Simulation summary

Fe<sub>3</sub>Ge (space group #225), (110)-oriented surface, d<sub>slab</sub> = 8.0 Å | HSE | net moment 2.2 μB per atom
B2 GdAl (space group #221) | HSE | net moment 3.6 μB per atom
UGeTe (space group #139) | HISS | net moment 0.7 μB per atom
Hf<sub>3</sub>Mn<sub>2</sub>Ir (space group #123), (101)-oriented surface, d<sub>slab</sub> = 12.0 Å | LDA | net moment 0.3 μB per atom
FeCoNi3 (space group Cmcm), (001) surface, 6.9 Å film | HSE (remark: doubtful: the cells may be in different spin or electronic states, so their differences needn't come from the stated change) | net moment 1.5 μB per atom
Co<sub>2</sub>VGe<sub>2</sub> (space group #139) | optB86b-vdW | net moment 0.4 μB per atom
PrAsTe (space group #62) | r²SCAN | net moment 0.7 μB per atom
Ni<sub>3</sub>Fe<sub>4</sub>Cu (space group #65) | WC | net moment 1.6 μB per atom
Rh<sub>3</sub>NiGa<sub>2</sub> (space group #164) | r²SCAN | net moment 0.3 μB per atom
IrCo<sub>6</sub>Ni<sub>5</sub> (space group #71), (001)-oriented surface, d<sub>slab</sub> = 5.2 Å | r²SCAN | net moment 1.4 μB per atom
Ba<sub>2</sub>NiN<sub>2</sub> (space group #139), (001)-oriented surface, d<sub>slab</sub> = 18.9 Å | r²SCAN | net moment 0.4 μB per atom
KPrS<sub>2</sub> (space group #166) | PBEsol+D3(BJ)+U+SOC | net moment 0.5 μB per atom
FePd<sub>3</sub> (space group #166) | r²SCAN | net moment 1.0 μB per atom [experiment: FePd3 (Pm-3m): saturation moment per atom 1.1 μB (magnetic induction)]
Co<sub>8</sub>In (space group #139) | HSE | net moment 1.6 μB per atom
Sc<sub>3</sub>HfCu<sub>2</sub> (space group #99), (110)-oriented surface, d<sub>slab</sub> = 4.5 Å | r²SCAN | net moment 0.2 μB per atom
VGeSb (space group #129), (100)-oriented surface, d<sub>slab</sub> = 3.6 Å | r2SCAN+SOC | net moment 0.7 μB per atom
LaYMo<sub>2</sub>O<sub>8</sub> (space group #119) | r2SCAN+rVV10 | net moment 0.2 μB per atom
Ir<sub>2</sub>CoZn, (110) surface slab, thickness ≈ 8 Å, Ru substituted for the outermost Co | HSE | net moment 0.5 μB per atom
FeNb<sub>2</sub>O<sub>6</sub> (space group #12), (001)-oriented surface, d<sub>slab</sub> = 11.9 Å | LDA+U | net moment 0.4 μB per atom
FePt<sub>3</sub> (space group #139) | LDA | net moment 0.9 μB per atom [experiment: FePt3 (disordered, Fm-3m): saturation moment per atom 1 μB (disordered by plastic deformation, 24.9 at.% Fe)]
MnAu<sub>4</sub>Ag (space group #123) | r2SCAN+rVV10 (remark: not the ground state) | net moment 0.7 μB per atom
MnFe<sub>2</sub>Ni<sub>3</sub> (space group #38), (010)-oriented surface, d<sub>slab</sub> = 6.9 Å | GGA-PBEsol | net moment 1.7 μB per atom
La<sub>4</sub>Fe<sub>3</sub>CoSn<sub>4</sub>N<sub>4</sub> (space group #121) | GGA-PBEsol | net moment 0.4 μB per atom
Ca<sub>4</sub>Mg<sub>2</sub>Co<sub>3</sub>Rh (space group #5) | r²SCAN | net moment 0.3 μB per atom
Ru<sub>4</sub>Ir<sub>4</sub>Co, (100) surface slab, ca. 8 Å thick, in the ordered crystal's own setting | r²SCAN | net moment 0.3 μB per atom
PuRu (space group #221), (110)-oriented surface, d<sub>slab</sub> = 11.7 Å | LDA (remark: doubtful) | net moment 2.1 μB per atom
β-Co | r²SCAN | net moment 1.9 μB per atom [experiment: saturation moment per atom 1.7 μB (fcc, approximate value)]
VWSn (space group #139), (110)-oriented surface, d<sub>slab</sub> = 4.5 Å | HISS | net moment 0.8 μB per atom
Mn<sub>2</sub>FeGe<sub>3</sub> (space group #65) | GGA-PBEsol | net moment 0.9 μB per atom
Co<sub>4</sub>Zn (space group #87) | LDA | net moment 1.1 μB per atom
BaSr3Cu2Si4O14 (space group Cm) | AM05+U | net moment 0.1 μB per atom
Cs2TlRuF6 (space group Fm-3m), (110) surface, 13.0 Å film | HSE | net moment 0.1 μB per atom